Computed values

| crystal | space group | system | theory | result | expt. |
|---|---|---|---|---|---|
| post-perovskite MgGeO3 | Cmcm | +2% biaxial strain in the (100) plane, other dimensions held | HSE06 hybrid DFT | computed E_g (direct) 4.386 eV; median energy of optical transitions 12.35 eV | unstrained MgGeO3 (Pbca): optical gap = 5.68 eV (polycrystal, 295 K, diffuse reflectance) |
| ordered Al0.75Ga0.25O | #5 | -2% biaxial strain in the (001) plane | DFT (PBEsol) | harmonic mean of the directional hole effective masses 1.004 m_e; median energy of optical transitions 6.578 eV; ΔE vs. the undeformed cell 10.34 meV per atom; average in-plane stress (σ_xx + σ_yy)/2 (tensile > 0) -6.357 GPa | - |